compound & symmetry & system & expt. & theory & remark & result \\
\hline
TiTa2SnC4 (titanium tantalum tin carbide) & R3m & - & - & r²SCAN & - & crystallographic density D_x 10.42 g/cm^3; average nearest-neighbor distance 2.226 Å; lattice parameter along the a axis 3.183 Å; c lattice constant 31.42 Å; Sn-site bond length averaged over the 6 nearest neighbours 2.335 Å \\
TiMn2Se6 (titanium manganese selenide) & P-3m1 & at 4 GPa & - & r2SCAN+rVV10 & - & lattice parameter along the a axis 3.508 Å; c lattice constant 16.56 Å; crystallographic density D_x 5.942 g/cm^3; average nearest-neighbor distance 2.481 Å; distance from titanium to the closest atom in its first coordination shell 2.532 Å; maximum first-shell Ti–neighbour separation r_max 2.532 Å \\
Ba2LuRuO6 (barium lutetium ruthenium oxide) & P4/mmm & - & Ba2LuRuO6 (Fm-3m): volume 14.15 Å³/atom (diffraction) & r²SCAN & - & cell volume per atom 14 A^3/atom \\
Sc3Hf2N4 & R-3m & - & - & r²SCAN & - & crystallographic density D_x 7.826 g/cm^3; average nearest-neighbor distance 2.240 Å; lattice parameter along the a axis 3.198 Å; c lattice constant 39.38 Å; Hf-site bond length averaged over the 6 nearest neighbours 2.253 Å \\
BaScB2O6 & R-3 & - & - & WC & - & mean density of states in a window of roughly ±0.2 eV centred on E_F 0.504 states/eV per atom \\
Sc-Ta-Ga compound ScTa2Ga4 & I4/mmm & - & - & v2-sregTM & - & computed E_g 0.0 eV \\
Mo-Rh-Sn compound MoRh6Sn & P4/mmm & +2% biaxial strain in the (001) plane, other dimensions held & - & GGA-PBEsol & - & mean density of states in a window of roughly ±0.2 eV centred on E_F 0.688 states/eV per atom; E(ε) − E(0) 19.82 meV/atom; half-trace of the in-plane stress tensor (compression negative) 10.53 GPa \\
Cs-Au-Bi compound Cs2AuBi & Cmcm & - & - & PET-OMat-S (machine-learned potential) & - & cell volume per atom 46 A^3/atom \\
Pb4HgS5 & I4/mmm & - & - & r²SCAN & - & ΔH_f -0.5 eV atom⁻¹ \\
Ca2Sn4Se3S3 & P2/m & - & - & HISS & - & cell volume per atom 26 A^3/atom \\
Co5Ni2Si2Ge2 & P3m1 & - & - & PET-OMat-S (machine-learned potential) & - & ΔH_f -0.3 eV atom⁻¹ \\
Sr-Pt-Li compound Sr2PtLi & R3m & - & - & HSE & - & computed E_g 0.0 eV \\
LaPbO2Br & I4mm & - & - & revTPSS & - & cell volume per atom 22 A^3/atom \\
zinc metasilicate (ZnSiO3) & Amm2 & - & - & GGA-PBEsol & - & ε(0) 6 \\
LaYSc2O6 (lanthanum yttrium scandium oxide) & P4/mmm & - & - & SCAN & - & computed minimum direct band gap 3.018 eV \\
Nb3Cr5C4 (niobium chromium carbide) & P4mm & no spin & - & OFR2 & - & computed E_g 0.0 eV \\
MgSe2 (magnesium selenide) & Pa-3 & on the lattice of MgTe2 & - & LDA & - & electron effective mass 0.60 m_e \\
SrCaSe4 & P4/nbm & - & - & GGA-PBEsol & - & S-wave velocity of the polycrystalline material 2.434 km/s; Debye temperature from elastic constants 274.8 K \\
BaSrCu3O5 (barium strontium copper oxide) & C2/m & C2/m order with 80% unlike pairs & - & SevenNet-l3i5 (machine-learned potential) & - & cell volume per atom 15 A^3/atom \\
NaLiAuF6 & P-31c & on the lattice of NaLiCuF6 & - & r²SCAN & doubtful: the average over energy may be far from the value at the Fermi level itself, and can even change the other way & mean density of states in a window of roughly ±0.4 eV centred on E_F 0.609 states/eV per atom \\
palmierite-type K2PbMo2O8 & - & - & - & r²SCAN & - & crystallographic density D_x 4.639 g/cm^3; average nearest-neighbor distance 1.956 Å; lattice parameter along the a axis 5.990 Å; c lattice constant 20.92 Å; K-site bond length averaged over the 4 nearest neighbours 2.698 Å \\
ZnSnAsP & I2_12_12_1 & +1.2% uniaxial strain along [100] & - & HSE & - & cell volume per atom 24 A^3/atom \\
Re2MoSe4Te2 & P3m1 & - & - & HSE & - & computed E_g 0.0 eV \\
TeAsI & C2 & - & - & LDA & doubtful: it includes the strain energy of another functional's geometry & energy relative to the ordered P21/m structure 83.08 meV/atom \\
Ti5Sn & Cmmm & - & - & MACE-MPA-0 (machine-learned potential) & - & cell volume per atom 18 A^3/atom \\
antimony selenide bromide (SbSeBr) & P6_3mc & - & - & HSE06+D3 & - & elastic stiffness c33 18.43 GPa; elastic stiffness c44 5.18 GPa; Poisson's ratio (Hill) 0.267 \\
theta-aluminum(III) oxide & - & - & a = 11.854, b = 2.904, c = 5.622 Å (neutron powder diffraction, on the paper's own axes), density 3600 kg/m³ (θ, approximate value) & HSE & - & lattice parameter along the a axis 11.80 Å; b 2.910 Å; c lattice constant 5.616 Å; crystallographic density D_x 3.621 g/cm^3; average nearest-neighbor distance 1.785 Å; lattice parameter β (conventional cell) 104.1 ° \\
ditantalum silicide (Ta2Si) & I4/mcm & +1.6% uniaxial strain along [110] & - & vdW-DF3-opt1 & - & cell volume per atom 16 A^3/atom \\
Gd-Zn-In compound Gd2Zn2In & P4/mbm & - & - & MACE-MPA-0 (machine-learned potential) & - & cell volume per atom 24 A^3/atom \\
Ag3NbSe3Te & R3m & - & - & HSE & - & computed E_g 2.0 eV \\
Zr2Mo2CrC5 (zirconium molybdenum chromium carbide) & R3m & - & - & r2SCAN+rVV10 & - & magnetic moment 0.2 μB per atom \\
CS14 & R-3m & at 0.5 GPa & CS14 (R-3m) at ambient pressure: volume 25.30 Å³/atom (diffraction) & rVV10 & - & cell volume per atom 25 A^3/atom \\